DFT results

Task: estimate the DFT (PBEsol) result for Y<sub>6</sub>FeCu<sub>3</sub> (P-6).
Answer: density of states within about 0.4 eV of the Fermi level 1.130 states/eV per atom, spin polarisation near the Fermi level -5.00 %, largest spin moment on one atom 1.711 μB and energy of mixing from Y3Cu2 and Y3Fe2 in the P63/m structure 10.21 meV/atom

Task: estimate the HSE06@PBE result for WMoO6 (Pmn21).
Answer: computed band gap 3.00 eV

Task: estimate the DFT (PBEsol) result for the (001) surface plane of ferrite (iron) (9.9 Å thick film) (remark: doubtful: it includes the strain energy of another functional's geometry).
Answer: surface energy 3.00 J/m²
Experiment gives Fe (Im-3m) a mean surface energy of 1.95 J/m².

Q: What does SevenNet-0 (machine-learned potential) give for the point defect Sn<sub>Ge</sub> in ordered Ge<sub>0.125</sub>Si<sub>0.875</sub> (P3m1) (substitution level 1/4)?
A: The substitution energy is 0.52 eV.

Q: What does DFT (r2SCAN) give for the beta-lutetium pyrosilicate (110) surface (5.3 Å thick film)?
A: The computed smallest direct gap is 4.231 eV.
Experimentally, bulk Lu2Si2O7 (C2/m) has an optical gap of 7.15 eV (10 K, exciton peak in synchrotron VUV luminescence excitation).

Q: What does DFT (PBE) give for the CoNiGeSi (001) surface (P2<sub>1</sub>/m) (17.6 Å thick film)?
A: The density of states within about 0.2 eV of the Fermi level is 0.535 states/eV per atom.

Q: What does DFT (PBEsol) give for TiHf<sub>2</sub>NbC<sub>4</sub> (C2/m) (remark: without LO-TO splitting)?
A: The highest zone-center phonon is 716 cm⁻¹.

Task: estimate the DFT (PBEsol) result for the point defect Sn<sub>Sb</sub> in Ba<sub>2</sub>SrPt<sub>3</sub>Sb<sub>3</sub> (R32) (substitution level 1/12).
Answer: density of states within about 0.4 eV of the Fermi level 0.556 states/eV per atom

Q: What does DFT (PBEsol) give for the neutral point defect Vac<sub>Sn</sub> in Nb<sub>2</sub>CSn MAX phase (P6<sub>3</sub>/mmc) (32-atom host supercell)?
A: The mean outward shift of the defect site's first shell of neighbours is -0.009 Å and the largest shift of a host atom is 0.075 Å.

Task: estimate the DFT (PBE) result for the C54-titanium disilicide (010) surface (4.1 Å thick film).
Answer: mean distance to the nearest neighbour 2.483 Å, distance between the film's outermost nuclei 3.081 Å and shortest distance between two atoms 2.456 Å

Task: estimate the r²SCAN+rVV10 result for the point defect I<sub>S</sub> (next to 3 Pt) in SnPtS<sub>4</sub> (P-3m1) (substitution level 1/16) (remark: doubtful: the moment doesn't fit the electron count, so bands are partly filled on this k-mesh).
Answer: net spin moment of the cell 0.812 μB and largest spin moment on one atom 0.161 μB

Task: estimate the DFT (LDA) result for the YTeF (100) surface (P4/nmm) (8.1 Å thick film).
Answer: ionization energy 5.21 eV